Simulation summary

Compound; Symmetry; System; Theory; Remark; Result; lab value
CaCuF4; I4/mcm; neutral F vacancy, 24-atom cell; r²SCAN; doubtful: the moment doesn't fit the electron count, so bands are partly filled on this k-mesh; "net spin magnetic moment per cell 2.318 μ_B; largest local magnetic moment (spin contribution) 0.698 μ_B"; -
BiSbSeTe₂; Pm, monoclinic; freestanding sheet, 1 layer; MACE-MPA-0+D3(BJ) (machine-learned potential); -; formation enthalpy -0.17 eV/atom; -
InAlO3; R32; Cd substituting for In, 1 in 8; GGA-PBE; -; "calculated largest E_g near the Fermi energy 2.321 eV; calculated HOMO-LUMO energy gap ΔE_HL 0.000 eV"; -
hcp Ru; P6₃/mmc, hexagonal; -; GGA-PBEsol; -; cell volume per atom 13.3 Å^3/atom; volume 13.55 Å³/atom (diffraction)
rutile (TiO₂); -; (001) facet, 7.4 Å film; HSE; -; calculated minimum direct band gap 3.201 eV; bulk TiO2 (rutile, P42/mnm): smallest direct gap 3.2 eV
γ-TiAl; P4/mmm, tetragonal; -; GGA-PBE; -; cell volume per atom 16.2 Å^3/atom; -
ordered TiSe₀.₅S₀.₅; Imm2, orthorhombic; -; rev-vdW-DF2; -; N(E) within ~0.4 eV of E_F 0.382 states/eV per atom; -
ordered Mg₀.₅Cd₀.₅Cl₂; P2/c, monoclinic; freestanding sheet, 1 layer; PBE+D3(BJ); -; ionization energy 7.96 eV; -
HgSiCSe; R3m, rhombohedral; freestanding sheet, 2 layers; PBE+D3(BJ); -; calculated electronic band gap 0.00 eV; -
Ba₂NbTiO₆; P4/mmm, tetragonal; La_Ba defect, 25% La; GGA-PBE; -; "cell parameter a 4.072 Å; c lattice constant 8.121 Å; mean dopant–neighbour distance over the 12 closest atoms 2.838 Å; change in average atomic volume -0.935 %"; -
α-quartz GeO₂; P3₂21, trigonal; (0001) facet, 11.4 Å film; MACE-MPA-0 (machine-learned potential); -; γ_surf 0.43 J m-2; -
LiNbO3-type MgSiO₃; -; -; r²SCAN; -; "cell parameter a 4.829 Å; c lattice constant 12.42 Å"; -
Mg₂SnGeO₆; R3, rhombohedral; -; PBE+D3(BJ); -; formation enthalpy -2.14 eV/atom; -
IrSi; -; (100) film, about 8 Å thick, with Al for the outermost Si; r²SCAN; -; N(E) within ~0.2 eV of E_F 0.574 states/eV per atom; -
ScInAl2N4; I-4; Pb substituting for In, 1 in 4; LDA; doubtful; "net spin magnetic moment per cell 0.120 μ_B; largest local magnetic moment (spin contribution) 0.031 μ_B"; -
FeMoSi₂; P2₁, monoclinic; -; GGA-PBE; -; net magnetic moment μ 0.12 μB/atom; -
MgHg₃ZnTe₅; Imm2, orthorhombic; (100) facet, 4.5 Å film; GGA-PBEsol; -; γ_surf 0.20 J m-2; -
ordered In₀.₅Ga₀.₅As; Cm, monoclinic; (010) facet, 10.4 Å film; GGA-PBEsol; -; ionization energy 4.91 eV; -
Si₃C₂; Cm, monoclinic; -; GGA-PBE; -; N(E) within ~0.4 eV of E_F 0.161 states/eV per atom; -
In₅AlN₂Sb₄; Pm, monoclinic; -; r²SCAN; -; "theoretical density 5.870 g/cm³; mean nearest-neighbor separation 2.390 Å; cell parameter a 7.382 Å; unit cell dimension b 4.163 Å; c lattice constant 10.27 Å; β angle of the conventional unit cell 90.71 °"; -
Mo₄GaSe₄S₄; Cm, monoclinic; neutral Gaᵢ defect, 26-atom cell; GGA-PBEsol; doubtful; N(E) within ~0.4 eV of E_F 0.212 states/eV per atom; -
Nb2As3P; Cm; (010) surface, 6.7 Å film; r2SCAN+D3(BJ); -; γ_surf 2.02 J m-2; -
Fe3Co2Al; P4/mmm; (110) surface, 3.9 Å film; r²SCAN; doubtful: it includes the strain energy of another functional's geometry; γ_surf 2.13 J m-2; -
In2GaP3; P3m1; neutral P vacancy (next to 1 Ga and 3 In), 24-atom cell, from the pure elements; r²SCAN; doubtful; E_form 2.76 eV; -